Calculated properties

compound, symmetry, system, method, result, experiment
Mo4Rh2CoNi, "Pmm2, #25", superlattice with a 1 + 1 repeat, PBEsol, ΔE_f -0.1 eV/atom, -
ZnO, -, -, LDA, volume per atom 12 Å^3/atom, volume = 11.80 Å³/atom (diffraction)
K2NbCl2Br4, C2/m, -, r²SCAN, calculated band gap 0.0 eV, -
InAl2PSb2, "Imm2, #44", -, PBEsol, hole effective mass (harmonic mean over directions) 0.157 m0; Voigt–Reuss–Hill shear modulus 30.10 GPa; Hill Young's modulus E_H 76.97 GPa; Voigt-Reuss-Hill Poisson ratio ν_VRH 0.279; H_V (empirical estimate) 4.545 GPa; v_L (polycrystal) 4.698 km s⁻¹, -
TaFeNi2, "P4/mmm, #123", -, PET-OMat-S (machine-learned potential), ΔE_f -0.3 eV/atom, -
FeCoPt2, "Pmm2, #25", -, PBEsol, total magnetic moment per atom 1.3 μB per atom, -
ordered ZrTe0.5Se0.5, "Pmc21, #26", -, PBEsol, ΔE_f -1.1 eV/atom, -
B2SbP, Pmc21, -, RPA@r²SCAN, ΔE_f 0.0 eV/atom, -